spinel ZnGa2O4 (space group Fd-3m) by DFT-LDA => volume per atom 10 A^3/atom
TiWO5 (space group Cc) by vdW-DF => calculated electronic band gap 2.2 eV
Sr2TiHfO6 (space group P4/mmm), at 4.5 GPa by GGA-PBE => change in cell volume -2.570 %
YVO3 (space group Imma) by GGA-PBE => net magnetic moment μ 0.4 Bohr magnetons per atom
Sr2ScFeO5 (space group Ima2) by PBE+U => unit cell dimension a 15.40 Å, length of lattice vector b 5.966 Å, length of lattice vector c 5.776 Å [measured: a = 15.277, b = 5.896, c = 5.721 Å (295 K, powder XRD, on the paper's own axes)]
Sn2Si3CGe4 (space group Imm2) by PET-OMAD-S (machine-learned potential) => Debye temperature (elastic) 281.9 K
YAgOTe (space group P3m1) by GGA-PBEsol => volume per atom 22 A^3/atom
Zn5S2Se2Te (space group I-4m2) by SCAN (remark: doubtful: it includes the strain energy of another functional's geometry) => E_f -0.8 eV per atom
GaAl2BP4 (space group P3m1) by GGA-PBEsol => D_calc 2.961 g cm⁻³, mean distance to the closest neighbouring atom 2.213 Å, unit cell dimension a 3.682 Å, length of lattice vector c 12.34 Å, avg. 1NN shell distance (P site) 2.271 Å
Zr3Ta3Mo2Si4 (space group Amm2) by MACE-MPA-0 (machine-learned potential) => bulk modulus B_0 184 GPa
K3NaTe2O6 (space group P-3), -3.6% biaxial strain in the (0001) plane by r2SCAN+D4 => volume per atom 17 A^3/atom
AlSb (space group R-3m), at 4 GPa by DFT-LDA (remark: without LO-TO splitting) => highest optical phonon frequency at Γ 207 cm-1 [measured: AlSb (F-43m) at ambient pressure: highest zone-centre phonon 319 cm⁻¹ (infrared reststrahlen reflectivity)]